## ordered Ge0.75Si0.25O2 (Cc)
PBE results
computed band gap: 1.87 eV

## Ca2ZrSnO6 (P4/mmm)
SevenNet-l3i5 (machine-learned potential) results
lowest zone-centre optic mode frequency (negative when imaginary): -219.1 cm⁻¹

## In2GaP3 (P3m1)
HSE06@PBE results
computed minimum direct band gap: 1.321 eV

## chalcopyrite CuInSe2 (I-42d), ε_biax = +2% in the (001) plane
PBE results
strain energy per atom: 3.342 meV atom⁻¹
mean in-plane stress σ_∥ (positive = tensile): 1.114 GPa

## Mg2GeHfO6 (R3)
PBEsol results
computed band gap: 3.98 eV

## Hf3P2S3 (P-62m), +1% biaxial strain in (0001), no Poisson relaxation
PBE results
mean density of states in a window of roughly ±0.2 eV centred on E_F: 0.141 states/eV per atom
mean in-plane stress σ_∥ (positive = tensile): 3.263 GPa

## ordered Sn0.25Si0.75O2 (C2/m)
r2SCAN results
average Sn-site bond length (6 nearest neighbors): 2.012 Å

## ordered In0.5Ga0.5Se (P6_3mc)
GW (G0W0 from PBE) results
computed band gap: 1.12 eV

## cristobalite-type BAsO4 (I-4), -3% biaxial strain in the (001) plane
HSE06@PBE results
computed band gap: 6.38 eV

## WCrP2Cl2 (P-6m2)
rev-vdW-DF2 results
ρ: 6.270 g/cc
average distance from each atom to its closest neighbor: 2.443 Å
unit-cell edge length a: 2.959 Å
lattice constant c: 12.88 Å
average Cr-site bond length (6 nearest neighbors): 2.360 Å

## CoNiCu2 (Imm2), +1.5% strain applied along the [001] axis
LDA results
mean density of states in a window of roughly ±0.2 eV centred on E_F: 1.116 states/eV per atom
average Fermi velocity: 2.457 10⁵ m/s
near-E_F spin polarization: -69.56 %
largest on-site spin moment: 1.630 μB

## alpha-W
GFN1-xTB (tight binding) results
longitudinal sound velocity v_l (polycrystalline): 5.096 km s⁻¹
polycrystalline transverse sound velocity: 2.749 km s⁻¹
Debye temperature from elastic constants: 354.7 K
experiment: longitudinal speed of sound = 5.319 km/s, transverse speed of sound = 2.89 km/s (polycrystal, 295 K), Debye temperature = 400 K (bcc)

## HfSi2N4 (Imma)
r2SCAN results
ρ: 6.909 g/cc
average distance from each atom to its closest neighbor: 1.865 Å
unit-cell edge length a: 5.822 Å
lattice parameter b: 5.866 Å
lattice constant c: 8.182 Å
average Hf-site bond length (6 nearest neighbors): 2.110 Å

## ordered Ga0.125Al0.875N (P3m1)
PBEsol results
electron effective mass m*: 0.31 m_e

## Ge4SnSiN8 (R3m), -0.5% biaxial strain in the (0001) plane
r2SCAN results
computed band gap: 2.09 eV

## ordered SnS0.5Se0.5 (Pmn2_1)
rev-vdW-DF2 results
heat of formation: -0.53 eV atom⁻¹